| Crystal | Space group | System | Theory | Remark | Result | experimental value |
|---|---|---|---|---|---|---|
| Ni6SbS2 | I4mm | - | MACE-MPA-0 (machine-learned potential) | without LO-TO splitting | ω_max(Γ) 389 1/cm | - |
| LaGa2 | P6/mmm | on the lattice of LaCu2 | PBEsol | - | lowest zone-center optical phonon frequency (negative if imaginary) 64.87 1/cm | - |
| Al2CS | R-3m | - | PET-MAD-S 1.6 (machine-learned potential) | without LO-TO splitting | ω_max(Γ) 566 1/cm | - |
| ScInO3 | P63/mmc | - | MACE-MPA-0 (machine-learned potential) | without LO-TO splitting | ω_max(Γ) 567 1/cm | - |
| LiBeP | P4/nmm | +1.5% biaxial strain in the (001) plane | LDA | - | volume 12.7 Å³/atom | unstrained LiBeP (P4/nmm): volume 13.15 Å³/atom (diffraction) |
| CuScZr2 | Pmm2 | at 6 GPa | PBEsol | - | theoretical band gap 0.00 eV | - |
| Sc2GaAlO6 | Cm | -3% uniaxial strain along [010] | r2SCAN+D3(BJ)-ATM | - | volume 10.7 Å³/atom | - |
| AgFeOTe | R3m | - | SCAN | not the ground state | near-Fermi-level density of states (DOS, window half-width ≈ 0.2 eV) 0.494 states/eV per atom; mean magnitude of the group velocity on the Fermi surface 4.751 10⁵ m/s; spin polarisation of the electronic states near the Fermi level -47.94 %; largest single-site spin moment (m_max) 3.762 μ_B | - |
| ordered Sn0.25Ge0.75S0.5Se0.5 | Pm | - | LDA | doubtful: it includes the strain energy of another functional's geometry | E_form -0.31 eV per atom | - |
| GeSiO4 | C2221 | +3% biaxial strain in the (001) plane | revPBE+D3 | - | E_strained − E_unstrained 5.089 meV atom⁻¹; mean in-plane stress σ∥ (positive = tensile) 1.976 GPa | - |
| 2H-gallium phosphide | - | - | PBEsol | - | theoretical smallest valence-to-conduction band gap at the same k-point 1.270 eV | GaP (P63mc): band gap 2.19 eV (nanostructure, film, 10 K, photoluminescence excitation) |
| Y3Sc2InN6 | Cm | - | SCAN | doubtful: it includes the strain energy of another functional's geometry | E_form -1.67 eV per atom | - |
| WVS2Te2 | P-6m2 | - | PBE+D3(BJ) | - | ρ_calc 7.640 g/cm3; mean nearest-neighbour distance 2.546 Å; length of lattice vector a 3.264 Å; unit-cell edge length c 13.05 Å; mean bond length between the V site and its 6 nearest neighbours 2.658 Å | - |
| LiFeC2O6 | R32 | +0.75% uniaxial strain along [0001] | PBE | - | volume 10.1 Å³/atom | - |
| Lu2FeCoC2 | Pmmm | -1.2% biaxial strain in the (100) plane | PBEsol | - | longest center-to-vertex distance in the Fe coordination polyhedron 1.780 Å; εzz (z normal to the (100) plane) 0.379 % | - |
| Ag3Ga5 | Amm2 | on the lattice of Ag3Al5 | PBE | doubtful | near-Fermi-level density of states (DOS, window half-width ≈ 0.2 eV) 0.357 states/eV per atom | - |
| GeSi2O6 | C222 | +1.2% biaxial strain in the (001) plane | CHGNet 0.3.0 (machine-learned potential) | - | volume 15.0 Å³/atom | - |
| hexagonal close-packed yttrium | - | +2.4% biaxial strain in the (0001) plane, other dimensions held | r²SCAN | - | near-Fermi-level density of states (DOS, window half-width ≈ 0.2 eV) 1.886 states/eV per atom; mean magnitude of the group velocity on the Fermi surface 2.813 10⁵ m/s; E_strained − E_unstrained 11.93 meV atom⁻¹; mean in-plane stress σ∥ (positive = tensile) 2.347 GPa | - |
| NaLiO8Cl2 | Amm2 | -2.4% biaxial strain in the (100) plane | HSE03 | - | theoretical band gap 7.16 eV | - |
| TaMoTe4 | P-6m2 | - | LDA | - | near-Fermi-level density of states (DOS, window half-width ≈ 0.2 eV) 0.549 states/eV per atom | - |
| ordered Hg0.6Zn0.2Cd0.2Se0.2Te0.8 | Cm | +2.4% biaxial strain in the (010) plane | AM05 | - | theoretical band gap 0.00 eV | - |
| Ta4WZr2C7 | Cm | - | r²SCAN | - | mean bond length between the Zr site and its 6 nearest neighbours 2.309 Å | - |
| CuAu-I ordered In0.5Ga0.5As | - | +1% uniaxial strain along [110] | PBEsol | - | length of lattice vector a 4.159 Å; unit-cell edge length c 5.882 Å; ρ_calc 5.459 g/cm3; mean nearest-neighbour distance 2.515 Å; min. Ga–1NN distance 2.481 Å; longest center-to-vertex distance in the Ga coordination polyhedron 2.481 Å | - |
| CsRbGeI6 | F-43m | - | MACE-MPA-0 (machine-learned potential) | - | volume 44.1 Å³/atom | - |